Formula	Symmetry	expt.	Theory	Remark	Result
TiCrSi2	#64	-	r2SCAN	-	largest atomic moment 1.63 μB; magnetisation 0.00 T; size of the spin polarisation at Fermi level 0.00 %; lead of parallel spins over the best other order -43 meV per magnetic atom
Sr4CoFeN4	P21/m	-	r2SCAN	-	largest atomic moment 1.82 μB; magnetisation 0.00 T; lead of parallel spins over the best other order -178 meV per magnetic atom
Mn2CrSbS6	#2	-	r²SCAN+rVV10	-	largest atomic moment 3.98 μB; magnetisation 0.00 T; lead of parallel spins over the best other order -28 meV per magnetic atom
NaCe2Cl6	P42/m	-	r²SCAN+U	the magnetic order is undecided	largest atomic moment 1.36 μB; magnetisation 0.16 T; lead of parallel spins over the best other order 0.0 meV per magnetic atom
Y2Fe3Si4	#63	-	r2SCAN	-	largest atomic moment 2.63 μB; lead of parallel spins over the best other order -43.9 meV per magnetic atom
Ca2Y3Co5C5	#81	-	r2SCAN	-	largest atomic moment 1.46 μB; magnetisation 0.00 T; size of the spin polarisation at Fermi level 0.00 %; lead of parallel spins over the best other order -56.1 meV per magnetic atom
6H-SrMnO3	P63/mmc	SrMnO3 (Pm-3m): ordered moment = 2.6 μB (for Mn, 77 K, neutron diffraction)	r²SCAN+U	-	largest atomic moment 2.51 μB; magnetisation 0.00 T; lead of parallel spins over the best other order -66 meV per magnetic atom
LaMoGa	P4/nmm	-	r2SCAN	-	largest atomic moment 0.19 μB; magnetisation 0.00 T; size of the spin polarisation at Fermi level 0.00 %; lead of parallel spins over the best other order -5 meV per magnetic atom